{"compound": "rhombohedral ordered Sn0.25Ge0.75", "space_group": "R3m", "system": "biaxially strained by +1% in the (0001) plane", "method": "LAK", "calculated band gap Eg [eV]": 0.00}
{"compound": "GaIn2N3", "space_group": "P3m1", "method": "GGA-PBEsol", "mean atomic volume [Å³/atom]": 14.1}
{"compound": "Hf2ZrS2Se4", "system": "2D form, uniaxially strained in-plane by +2.25%, normal to a shortest lattice vector, remaining dimensions unchanged", "method": "CHGNet 0.3.0 (machine-learned potential)", "strain energy [meV/atom]": 1.773, "2D uniaxial stress σ (positive in tension) [N/m]": 0.611}
{"compound": "w-BN", "space_group": "P6_3mc", "system": "+3% [0001] uniaxial strain", "method": "PBE+D3(BJ)", "mean atomic volume [Å³/atom]": 6.0, "lab value": "unstrained BN (F-43m): volume = 5.91 Å³/atom (diffraction)"}
{"compound": "orthorhombic ordered In0.5Ga0.5As0.5P0.5", "space_group": "Pmm2", "method": "GGA-PBE", "mean atomic volume [Å³/atom]": 25.0}
{"compound": "NbTi3O8", "space_group": "C2/m", "system": "+1.5% biaxial strain in the (001) plane", "method": "revTPSS", "remark": "doubtful", "D(E) averaged from about 0.4 eV below to about 0.4 eV above EF [states/eV per atom]": 0.336, "spin polarization near the Fermi level [%]": 47.14}
{"compound": "trigonal CTa2", "space_group": "P-3m1", "system": "same cell size and shape as CV2", "method": "GGA-PBEsol", "average nearest-neighbour interatomic distance [Å]": 2.033, "mean distance d_avg of the 3 nearest atoms from the Ta site [Å]": 2.033}
{"compound": "Na2Zn2O3", "space_group": "P21/c", "system": "-2.4% biaxial strain in the (100) plane", "method": "r²SCAN", "a [Å]": 5.828, "unit-cell parameter b [Å]": 5.735, "unit-cell edge length c [Å]": 5.781, "crystallographic density Dx [g/cm^3]": 4.304, "average nearest-neighbour interatomic distance [Å]": 2.027, "shortest Zn nearest-neighbour distance [Å]": 1.930}
{"compound": "PdNb2S6", "system": "2D form", "method": "GGA-PBE", "WF [eV]": 5.64}
{"compound": "cubic InS", "space_group": "Pm-3m", "method": "GGA-PBEsol", "D(E) averaged from about 0.2 eV below to about 0.2 eV above EF [states/eV per atom]": 0.240, "average vF [10⁵ m/s]": 11.12, "ΔE relative to I4/mcm [meV/atom]": 220.2}
{"compound": "hexagonal TiN", "space_group": "P6_3/mmc", "system": "same cell size and shape as ZrN", "method": "r²SCAN", "D(E) averaged from about 0.2 eV below to about 0.2 eV above EF [states/eV per atom]": 0.485}
{"compound": "tetragonal SiO2", "space_group": "I4_1/amd", "method": "r²SCAN", "crystallographic density Dx [g/cm^3]": 3.892, "average nearest-neighbour interatomic distance [Å]": 1.760, "a [Å]": 3.488, "unit-cell edge length c [Å]": 8.427, "shortest interatomic distance involving Si [Å]": 1.760, "lab value": "SiO2 (γ-tridymite (orthorhombic)): density = 2.26 g/cm³ (293 K)"}
{"compound": "monoclinic NiPS3", "space_group": "C2/m", "system": "+3.6% [010] uniaxial strain", "method": "PBE+D3(BJ)", "remark": "not the ground state; doubtful: the average over energy may be far from the value at the Fermi level itself, and can even change the other way", "D(E) averaged from about 0.2 eV below to about 0.2 eV above EF [states/eV per atom]": 0.301}
{"compound": "rhombohedral ordered Sn0.4Si0.6", "space_group": "R3m", "method": "GGA-PBEsol", "remark": "doubtful", "D(E) averaged from about 0.2 eV below to about 0.2 eV above EF [states/eV per atom]": 0.026}
{"compound": "monoclinic ordered SnSe0.75Te0.25", "space_group": "Pm", "system": "same cell size and shape as Ge4Se3Te", "method": "r2SCAN+rVV10", "D(E) averaged from about 0.2 eV below to about 0.2 eV above EF [states/eV per atom]": 0.071}
{"compound": "NaCl-type NaH", "system": "biaxially strained by +0.5% in the (001) plane", "method": "LDA", "strain energy [meV/atom]": 0.171, "avg. in-plane stress (+ = tension) [GPa]": 0.368}